DFT results

PBEsol run on Al2SnFe3 [No. 123] finished: density = 7.521 g/cm³, mean distance to the nearest neighbour = 2.516 Å, lattice constant a = 2.943 Å, lattice constant c = 8.675 Å, mean distance from the Sn site to its 8 nearest neighbours = 2.606 Å
r²SCAN run on PtVSi [No. 62] (remark: not the ground state) finished: density = 10.76 g/cm³, mean distance to the nearest neighbour = 2.405 Å, lattice constant a = 6.133 Å, lattice constant b = 3.825 Å, lattice constant c = 7.213 Å, mean distance from the V site to its 15 nearest neighbours = 2.896 Å [expt.: a = 6.172, b = 3.81, c = 7.218 Å (powder XRD, on the paper's own axes)]
HSE06 run on Co2LiIO6 [No. 146] finished: density = 5.923 g/cm³, mean distance to the nearest neighbour = 1.935 Å, lattice constant a = 5.130 Å, lattice constant c = 12.83 Å, mean distance from the Co site to its 6 nearest neighbours = 1.912 Å
r²SCAN run on Fe3Ge [No. 223] finished: density = 8.054 g/cm³, mean distance to the nearest neighbour = 2.382 Å, lattice constant a = 4.627 Å, mean distance from the Fe site to its 14 nearest neighbours = 2.688 Å
HSE06 run on ZnPtSi4N4 [No. 132] finished: density = 2.414 g/cm³, mean distance to the nearest neighbour = 1.659 Å, lattice constant a = 6.346 Å, lattice constant c = 14.65 Å, mean distance from the Si site to its first shell of neighbours = 1.540 Å
r²SCAN run on W3Ta2Hf [No. 38] finished: density = 17.48 g/cm³, mean distance to the nearest neighbour = 2.755 Å, lattice constant a = 3.230 Å, lattice constant b = 4.661 Å, lattice constant c = 13.78 Å, mean distance from the Hf site to its 14 nearest neighbours = 3.033 Å
r²SCAN run on Ni3Fe6Si2Ge [No. 44] finished: density = 7.814 g/cm³, mean distance to the nearest neighbour = 2.429 Å, lattice constant a = 4.001 Å, lattice constant b = 12.00 Å, lattice constant c = 5.665 Å, mean distance from Ge to its 8 nearest neighbours = 2.476 Å
r²SCAN run on Ga2Re2YC [No. 123] finished: density = 10.82 g/cm³, mean distance to the nearest neighbour = 2.287 Å, lattice constant a = 4.131 Å, lattice constant c = 5.511 Å, mean distance from the Re site to its 2 nearest neighbours = 2.065 Å
r²SCAN run on ZnAgSr [No. 129] finished: density = 5.592 g/cm³, mean distance to the nearest neighbour = 2.900 Å, lattice constant a = 4.579 Å, lattice constant c = 7.390 Å, mean distance from the Ag site to its 4 nearest neighbours = 2.692 Å
r²SCAN run on Al7InAs5P3 [No. 160] finished: density = 3.540 g/cm³, mean distance to the nearest neighbour = 2.428 Å, lattice constant a = 3.995 Å, lattice constant c = 78.51 Å, mean distance from the P site to its 4 nearest neighbours = 2.424 Å
r²SCAN run on NiAuCo [No. 107] finished: density = 13.28 g/cm³, mean distance to the nearest neighbour = 2.504 Å, lattice constant a = 2.719 Å, lattice constant c = 10.64 Å, mean distance from the Co site to its 12 nearest neighbours = 2.619 Å
r²SCAN run on PbPd5 [No. 12] finished: density = 12.68 g/cm³, mean distance to the nearest neighbour = 2.815 Å, lattice constant a = 4.904 Å, lattice constant b = 8.581 Å, lattice constant c = 4.861 Å, β of the conventional cell = 108.8 °
HSE06 run on Zn2Rb2OSeS [No. 8] finished: density = 4.324 g/cm³, mean distance to the nearest neighbour = 2.358 Å, lattice constant a = 12.22 Å, lattice constant b = 4.024 Å, lattice constant c = 7.812 Å, β of the conventional cell = 121.0 °
r²SCAN run on AlPt6Zr [No. 123] finished: density = 17.25 g/cm³, mean distance to the nearest neighbour = 2.771 Å, lattice constant a = 3.972 Å, lattice constant c = 7.860 Å, mean distance from the Pt site to its 12 nearest neighbours = 2.799 Å
r²SCAN run on cubic cadmium selenide [No. 216] finished: density = 5.508 g/cm³, mean distance to the nearest neighbour = 2.656 Å, lattice constant a = 6.134 Å, mean distance from Se to its 4 nearest neighbours = 2.656 Å [expt.: density = 5.74 g/cm³ (zincblende, 300 K), a = 6.05 Å (cubic, 300 K)]
r²SCAN run on ZnPdMgSr [No. 160] finished: density = 4.807 g/cm³, mean distance to the nearest neighbour = 2.765 Å, lattice constant a = 4.569 Å, lattice constant c = 16.27 Å, mean distance from the Pd site to its 10 nearest neighbours = 2.988 Å
r²SCAN run on NbNS [No. 14] finished: density = 5.497 g/cm³, mean distance to the nearest neighbour = 2.217 Å, lattice constant a = 5.894 Å, lattice constant b = 5.307 Å, lattice constant c = 5.491 Å, β of the conventional cell = 102.1 °
r²SCAN run on TaScSrBaO6 [No. 8] finished: density = 6.688 g/cm³, mean distance to the nearest neighbour = 2.141 Å, lattice constant a = 9.982 Å, lattice constant b = 5.771 Å, lattice constant c = 5.779 Å, β of the conventional cell = 125.3 °
r²SCAN run on Sc4SiSeS2 [No. 10] finished: density = 3.809 g/cm³, mean distance to the nearest neighbour = 2.641 Å, lattice constant a = 6.534 Å, lattice constant b = 3.763 Å, lattice constant c = 6.592 Å, β of the conventional cell = 109.3 °
r²SCAN run on Li3CdRh2 [No. 65] finished: density = 6.489 g/cm³, mean distance to the nearest neighbour = 2.574 Å, lattice constant a = 4.566 Å, lattice constant b = 8.637 Å, lattice constant c = 4.400 Å, mean distance from the Li site to its 12 nearest neighbours = 2.786 Å
r2SCAN+D3(BJ) run on Bi7AsS12 [Pm] finished: density = 6.457 g/cm³, mean distance to the nearest neighbour = 2.600 Å, lattice constant a = 11.11 Å, lattice constant b = 3.932 Å, lattice constant c = 11.32 Å, β of the conventional cell = 90.84 °
r²SCAN run on YRb3Cl6 [No. 148] finished: density = 2.612 g/cm³, mean distance to the nearest neighbour = 2.832 Å, lattice constant a = 8.120 Å, lattice constant c = 18.64 Å, mean distance from the Cl site to its first shell of neighbours = 2.644 Å
r²SCAN run on ZnCu3N [No. 221] finished: density = 7.598 g/cm³, mean distance to the nearest neighbour = 2.108 Å, lattice constant a = 3.893 Å, mean distance from the Cu site to its 2 nearest neighbours = 1.947 Å
r²SCAN run on Bi3O4I [No. 123] finished: density = 8.793 g/cm³, mean distance to the nearest neighbour = 2.457 Å, lattice constant a = 3.979 Å, lattice constant c = 9.756 Å, mean distance from the I site to its 20 nearest neighbours = 3.838 Å